According to GGA-PBEsol, rock-salt HfN (Fm-3m) has a lattice constant a of 4.491 Å, a density of 14.12 g/cm³, a mean distance to the nearest neighbour of 2.245 Å and a mean distance from N to its 6 nearest neighbours of 2.245 Å. Measurements on it find a = 4.52 Å (experimental value quoted from Structure Reports) and a density of 14 g/cm³ (theoretical density).

At the GGA-PBE level, nitrogen incorporated on the oxygen sublattice (N_O) in TiO (No. 221) (1 out of 12) shows a lattice constant a of 4.086 Å, a mean distance from the doped site to its 4 nearest neighbours of 1.995 Å and a change in volume per atom of 0.331 %.

At the GGA-PBE level, Pb3C2Ge (No. 156) shows a lattice constant a of 3.974 Å, a lattice constant c of 10.27 Å, a density of 8.488 g/cm³, a mean distance to the nearest neighbour of 2.393 Å and a shortest distance between two atoms of 2.291 Å.

At the GGA-PBEsol level, manganese incorporated on the silver sublattice (Mn_Ag) in cubic pyrochlore AgSbO3 (1 out of 8) shows a lattice constant a of 10.29 Å, a mean distance from the doped site to its 6 nearest neighbours of 2.394 Å and a change in volume per atom of -0.111 %.

According to DFT-LDA, LiAg3 (Fmmm) has a lattice constant a of 5.570 Å, a lattice constant b of 5.585 Å, a lattice constant c of 7.887 Å, a density of 8.948 g/cm³, a mean distance to the nearest neighbour of 2.785 Å and a mean distance from Ag to its 12 nearest neighbours of 2.789 Å.

According to r²SCAN+D3(BJ), CdAl2SnO6 (P-3m1) has a lattice constant a of 3.155 Å and a lattice constant c of 13.37 Å.

According to r²SCAN, ruthenium incorporated on the iridium sublattice (Ru_Ir) in IrSb3 (No. 204) (1 out of 8) has a lattice constant a of 9.328 Å, a mean distance from the doped site to its 6 nearest neighbours of 2.611 Å and a change in volume per atom of 0.006 %.

At the GGA-PBE level, wurtzite InSb shows a lattice constant a of 4.661 Å, a lattice constant c of 7.670 Å, a density of 5.444 g/cm³, a mean distance to the nearest neighbour of 2.859 Å and a shortest distance between two atoms of 2.859 Å. Experimentally, InSb (P63mc) has a = 4.571, c = 7.522 Å (nanostructure, X-ray diffraction). Experimentally, InSb (cubic, F-43m) has a density of 5.78 g/cm³.